Simulation summary

r²SCAN predicts that cubic CoRu3 [Pm-3m] (remark: doubtful: it includes the strain energy of another functional's geometry) has a ΔH_f of 0.23 eV atom⁻¹.
GGA-PBE gives monoclinic MoWSe4 [C2/m] (remark: doubtful: it includes the strain energy of another functional's geometry) a ΔH_f of -0.60 eV atom⁻¹.
optB88-vdW predicts that a sheet of Ge2NBr [Pmn21] (1 layer) (remark: doubtful: it includes the strain energy of another functional's geometry) has a ΔH_f of -0.25 eV atom⁻¹.
RPBE predicts that trigonal LiAg2 [P-3m1] has a ΔH_f of -0.12 eV atom⁻¹.
revPBE predicts that orthorhombic Mg2CdO3 [Immm] (remark: doubtful: it includes the strain energy of another functional's geometry) has a ΔH_f of -1.99 eV atom⁻¹.
PET-OMat-S (machine-learned potential) gives monoclinic Co2Os [C2/c] a ΔH_f of 0.07 eV atom⁻¹.
r²SCAN+rVV10 gives a 2D form of monoclinic CuNi2I6 [C2/m] (1 layer) (remark: not the ground state; doubtful: it includes the strain energy of another functional's geometry) a ΔH_f of -0.45 eV atom⁻¹.
GGA-PBE predicts that rhombohedral Hf2CO [R-3m] has a ΔH_f of -1.76 eV atom⁻¹.
LDA predicts that monoclinic Sb4S3Te3 [C2/m] has a ΔH_f of -0.20 eV atom⁻¹.
GGA-PBEsol gives tetragonal strontium hafnate [I4/mcm] a ΔH_f of -3.48 eV atom⁻¹. Experiment gives SrHfO3 (Pnma) a formation enthalpy of -1784 kJ/mol (298 K, Kubaschewski's thermochemical tables).
r²SCAN gives L12 TaIr3 (remark: doubtful: it includes the strain energy of another functional's geometry) a ΔH_f of -0.74 eV atom⁻¹.
r²SCAN predicts that rhombohedral ScGaIn2O6 [R3] has a ΔH_f of -2.37 eV atom⁻¹.